Calculations on tin replacing aluminum in rhombohedral InAlO3 in R3c, #161 (on 1 of 8 sublattice sites) with PBEsol yield a lattice parameter a of 5.214 Å, a lattice parameter c of 13.50 Å, a doped-site bond distance d_avg, averaged over the 6 nearest neighbours of 2.068 Å and a change in average atomic volume of 3.716 %. With HSE06@PBE, we obtain for a (110)-oriented zinc blende tin carbide surface (H-capped slab of thickness 3.6 Å) a calculated energy band gap of 3.9 eV. With HSE06@PBE, we obtain for a (11-20)-oriented rhombohedral InAlCTe surface in R3m, #160 (3.9 Å thin film) a CBM depth below vacuum of 3.4 eV. With LDA, we obtain for monoclinic CdZn2O3 in Cm, #8 (remark: doubtful: it includes the strain energy of another functional's geometry) a formation energy per atom of -1.5 eV per atom. With optB88-vdW, we obtain for a neutral missing phosphorus atom (site 1 of 2) in barringerite (diiron phosphide) (27 atoms per supercell) a net μ_spin per cell of 28.18 μ_B and a maximum spin magnetic moment on a single atom of 2.321 μ_B. Calculations on a neutral oxygen interstitial defect in cubic AlIn3N4 in P-43m, #215 (32-atom cell, chemical potentials of the pure elements) with PBEsol+D3(BJ) (remark: doubtful: it includes the strain energy of another functional's geometry) yield a ΔEf of 0.3 eV. With rev-vdW-DF2, we obtain for orthorhombic Ge4SSe3 in Pmc2_1, #26 a formation energy per atom of -0.3 eV per atom. With r²SCAN, we obtain for bismuth replacing tin (next to 2 C) in monoclinic SnSi2CGe2 in Cm, #8 (25% Bi doping) a DOS within ~0.4 eV of EF of 0.181 states/eV per atom. With PBEsol+D3(BJ), we obtain for a (110)-oriented beta-strontium disilicide surface in I4_1/amd, #141 (10.9 Å thin film) a work function φ of 3.4 eV. With r²SCAN, we obtain for a neutral missing titanium atom (next to 3 C and 3 N) in triclinic Ti2CN in P-1, #2 (32 atoms per supercell) a DOS within ~0.4 eV of EF of 0.210 states/eV per atom. With PBEsol, we obtain for a two-dimensional structure of 1T-titanium diselenide (1 monolayer) a work function φ of 5.4 eV. Calculations on CdZn3Se2Te2 in Pm with r²SCAN yield a calculated largest eigenvalue gap in the neighborhood of the Fermi level of 1.090 eV and a calculated energy gap between occupied and unoccupied states of 1.090 eV. Calculations on a (001)-oriented monoclinic TiGeSi surface in P2/c, #13 (9.1 Å thin film) with PBE yield a surface energy of 1.6 J/m². Calculations on a (100)-oriented tetragonal Si5C surface in I-4m2, #119 (H-capped slab of thickness 5.4 Å) with PBEsol yield a distance between the slab's top and bottom atomic planes, not counting H of 3.853 Å and a shortest distance between non-H atoms of 1.897 Å. Calculations on a (11-20)-oriented trigonal Zn2SeTe surface in P3m1, #156 (4.2 Å thin film) with r²SCAN yield a CBM depth below vacuum of 2.8 eV. With r²SCAN+D3(BJ), we obtain for a neutral missing indium atom in hexagonal InGaS2 in P-6m2, #187 (32 atoms per supercell) an average outward displacement of the defect's nearest neighbors of -0.779 Å and a max. displacement of host atoms of 1.347 Å. Experiment gives LaAlO3 (R-3c) a formation enthalpy of -3.7345 eV/atom (perovskite, 298 K). Calculations on rhombohedral perovskite lanthanum aluminate with WC (remark: doubtful: it includes the strain energy of another functional's geometry) yield a formation energy per atom of -3.4 eV per atom. With PBE+U, we obtain for nitrogen replacing oxygen (next to 2 Ti) in orthorhombic barium titanate in Amm2, #38 (on 1 of 18 sublattice sites) a net μ_spin per cell of 1 μ_B and a maximum spin magnetic moment on a single atom of 0.649 μ_B. Calculations on monoclinic MgCdZn2Se2S2 in Cm, #8 with PET-OMat-S (machine-learned potential) yield a formation energy per atom of -0.9 eV per atom. With LDA, we obtain for a (001)-oriented orthorhombic sulfur surface in Cmmm, #65 (10.3 Å thin film) a surface energy of 0.3 J/m². In the lab, RbAuI3 (C2/m) shows a = 13.447, b = 7.873, c = 8.767 Å (single crystal, 200 K, single-crystal X-ray diffraction, on the paper's own axes). Calculations on RbAuI3 in C2/m with r²SCAN yield a lattice parameter a of 13.52 Å, a unit-cell parameter b of 7.998 Å, a lattice parameter c of 8.842 Å, a theoretical density of 5.221 g/cm³, an average nearest-neighbor distance ⟨dNN⟩ of 2.864 Å and a lattice parameter β (conventional cell) of 118.0 deg. Calculations on neutral antisite aluminum on the gallium sublattice in rhombohedral InGaAl2O6 in R3, #146 (40 atoms per supercell) with SCAN yield a calculated largest eigenvalue gap in the neighborhood of the Fermi level of 3.904 eV and a calculated energy gap between occupied and unoccupied states of 3.904 eV. With PBEsol, we obtain for the (111) surface of Pd in Fm-3m (9.0 Å film) a DOS within ~0.2 eV of EF of 2.209 states/eV per atom. With PBE, we obtain for neutral antisite gallium on the nitrogen sublattice in hexagonal gallium nitride (biaxially strained by +0.75% in the (0001) plane, supercell of 36 atoms, nitrogen-rich) a ΔEf of 7.4 eV.